Formula; Space group; Case; Theory; Volume [Å³/atom]; measured
zinc blende gallium antimonide; -; -; DFT (PBEsol); 28.5; -
indium (In); Im3̄m; -; RPBE; 28.6; In (I4/mmm): volume 26.14 Å³/atom (diffraction)
α-quartz silica; P3₁21; +1% biaxial strain in the (11-20) plane; BKS (force field); 12.9; unstrained SiO2 (P3121): volume 12.58 Å³/atom (diffraction)
ScWC₂; P6₃/mmc; -; PET-OMat-S (machine-learned potential); 11.2; -
PtPdSi₂; Pmn2₁; -; SevenNet-0 (machine-learned potential); 15.2; -
ordered Ba₀.₅Sr₀.₅Pt₅; P6/mmm; -2% biaxial strain in the (0001) plane; DFT (PBE); 18.9; -
ordered Mg₀.₇₅Hg₀.₂₅Te; R3m; -; rev-vdW-DF2; 34.3; -
BC8 carbon; -; -2.4% biaxial strain in the (110) plane; SevenNet-l3i5+D3(BJ) (machine-learned potential); 5.3; unstrained C (Fd-3m): volume 5.67 Å³/atom (313 K, diffraction)
VTaSiGe; Pmmm; -; DFT (PBE); 15.1; -
Nb₂AlC MAX phase; -; -2% biaxial strain in the (11-20) plane; MACE-MPA-0 (machine-learned potential); 14.4; -
HfTiSbP; P3̄m1; P3m1 order with 10% unlike pairs; DFT (PBE); 19.4; -
AuBiSe2; P3m1; -; DFT (PBEsol); 28.7; -
ordered RuGe₀.₅Si₀.₅; P2₁; -; r2SCAN meta-GGA; 13.7; -
MgZnSSe; P3m1; -; WC; 22.4; -
PtAsF; P3m1; at 2 GPa; vdW-DF-cx; 16.1; -
yttrium niobate (YNbO₄); P4̄m2; at 6 GPa; DFT-LDA; 10.6; YNbO4 (C2/c) at ambient pressure: volume 12.22 Å³/atom (diffraction)
CdMnTe2; Cm; +2.4% uniaxial strain along [010]; MACE-MPA-0 (machine-learned potential); 35.1; -
ordered Ba₀.₅Sr₀.₅O; P4/mmm; at 3 GPa; AM05; 18.5; -
RuCo; P2/m; -; PET-OMat-S (machine-learned potential); 12.2; -
zinc blende aluminum arsenide; -; -; GFN1-xTB (tight binding); 21.7; volume 22.67 Å³/atom (diffraction)
SrRu₂As₂; I4/mmm; -; DFT (PBE); 20.1; -
ordered InP₀.₅Sb₀.₅; R3m; -1% biaxial strain in the (0001) plane; DFT (PBE); 30.9; -
La-123 (Ba₂LaCu₃O₇); Pmmm; -1% biaxial strain in the (001) plane; DFT (PBEsol); 13.4; -
B2 MgY; Pm-3m; -; MACE-MPA-0 (machine-learned potential); 27.6; volume 27.37 Å³/atom (diffraction)
Al₃NP₂; P3m1; -3% biaxial strain in the (0001) plane; DFT-LDA; 15.8; -
SrAl₂TiO₆; P4/mmm; -; DFT (PBE); 10.1; -
ZrSiC₂; P3m1; -; DFT (PBEsol); 13.2; -
CuBiO₂; Immm; -1.5% biaxial strain in the (010) plane; DFT (PBEsol); 15.9; -
cubic perovskite strontium zirconate; -; -; MACE-MPA-0+D3(BJ) (machine-learned potential); 14.5; SrZrO3 (Pnma): volume 13.79 Å³/atom (diffraction)
barium iodide (BaI₂); P3̄m1; -; PBEsol+D3(BJ); 46.8; BaI2 (Pnma): volume 42.18 Å³/atom (diffraction)
ScF3; Pm-3m; -; r2SCAN+SOC; 16.5; volume 16.15 Å³/atom (300 K, diffraction)
TaVN₂; P4/mmm; -; DFT-LDA; 9.4; -